Simulation summary

[r²SCAN] La₃RuGa [Fmmm]: average DOS within approximately ±0.2 eV of the Fermi level = 0.658 states/eV per atom
[HSE] MgHgZn₂TeSe₃ [Cc]: calculated electronic band gap = 1.64 eV
[r²SCAN] BaPtIrSi₂ [I4̄m2], using the BaPtIrGe₂ cell parameters: average DOS within approximately ±0.2 eV of the Fermi level = 0.435 states/eV per atom
[GGA-PBEsol] IrCu3Al4 [P4/mmm]: mean atomic volume = 13.0 Å3/atom
[GGA-PBEsol] SrAg₂F₈ [I422]: electron effective mass = 3.03 m₀
[r²SCAN] trimanganese dinitride [I4/mmm], +2% biaxial strain in (001), no Poisson relaxation (remark: not the ground state): calculated electronic band gap = 0.00 eV
[PET-OMat-S (machine-learned potential)] Ag₂ZnSiTe₄ [I4̄]: bulk modulus B0 = 41 GPa
[r²SCAN] Mn₂Co₃Si [P6₃/mmc]: average DOS within approximately ±0.4 eV of the Fermi level = 0.677 states/eV per atom, near-EF spin polarization = -50.63 %, isotropic shear modulus μ (Hill approximation) = 83.39 GPa, Hill Young's modulus EH = 213.7 GPa, elastic constant C11 = 300.3 GPa, elastic constant C12 = 114.1 GPa
[PET-OMat-S (machine-learned potential)] BaSr₄Y₄ [I4/mmm]: formation enthalpy = 0.26 eV per atom
[WC] Nb₂Co₃Cu [R3̄m], biaxial ε∥ = -2%, (101̄0) plane: average DOS within approximately ±0.2 eV of the Fermi level = 1.288 states/eV per atom
[SCAN0] AlGaS₂Te [Pmm2], applied [100]–[001] shear of +3%: calculated smallest direct gap = 4.187 eV
[HSE] bismuth oxyselenide [I4/mmm]: electron effective mass = 0.19 m₀ [expt.: electron mass 0.13 m_e (in the basal plane, Shubnikov-de Haas oscillations)]
[HSE06+D3] InSiTe₃ [P3̄1m], biaxial ε∥ = +1%, (0001) plane: strain perpendicular to the (0001) plane = -0.543 %
[GGA-PBEsol] Pt₄Zr₄CN [C2/m], using the Hf₄Zr₄CN cell parameters: average DOS within approximately ±0.2 eV of the Fermi level = 0.829 states/eV per atom
[r²SCAN] Ag₂PbVO₄ [P6̄m2]: average DOS within approximately ±0.2 eV of the Fermi level = 0.172 states/eV per atom, near-EF spin polarization = 100 %, largest local spin magnetic moment μ_spin = 1.232 μ_B
[r²SCAN] SrLaRu₂Pb₂ [P4mm]: mean atomic volume = 26.6 Å3/atom